Calculations on H2HgSnO4 in Pmc21, #26 ((001) in-plane biaxial strain of -1%) with DFT (r2SCAN) yield an average volume per atom of 11.0 A^3/atom.
With DFT-PBE, we obtain for Co2AgInAs7 in P21/m, #11 an average volume per atom of 20.5 A^3/atom.
With DFT (r2SCAN), we obtain for CaHgF3 in R3c an average volume per atom of 16.5 A^3/atom.
With DFT-PBEsol, we obtain for InAl2As2Bi in P3m1, #156 an average volume per atom of 27.2 A^3/atom.
With PET-OMat-S (machine-learned potential), we obtain for HgPb2Sn in Cm, #8 (at 6 GPa) (remark: doubtful) an average volume per atom of 26.3 A^3/atom.
With GFN1-xTB (tight binding), we obtain for Sn3Ge5 in P3m1 (-0.5% biaxial strain in the (0001) plane) an average volume per atom of 27.3 A^3/atom.
Calculations on half-Heusler NbCoSb in F-43m with rVV10 yield an average volume per atom of 18.3 A^3/atom.
With DFT-PBE, we obtain for ZrN in P63/mmc an average volume per atom of 12.6 A^3/atom. When ZrN (Fm-3m) is measured, the volume is 11.99 Å³/atom (diffraction).
With DFT-PBEsol, we obtain for In3AlGa2P6 in P31m, #157 ((0001) in-plane biaxial strain of -1%) an average volume per atom of 22.4 A^3/atom.
Calculations on B3 HfN with optB88-vdW yield an average volume per atom of 14.6 A^3/atom. When HfN (Fm-3m) is measured, the volume is 11.53 Å³/atom (diffraction).
Calculations on InGa2BP4 in P3m1, #156 (40% unlike-species pairs, P3m1 ordering) with GFN1-xTB (tight binding) yield an average volume per atom of 20.7 A^3/atom.
With DFT-PBE, we obtain for Na2MoO4 in Fd-3m, #227 ((111) in-plane biaxial strain of -0.75%) an average volume per atom of 13.9 A^3/atom. In experiments on unstrained Na2MoO4 (Fd-3m), the volume is 13.50 Å³/atom (298 K, diffraction).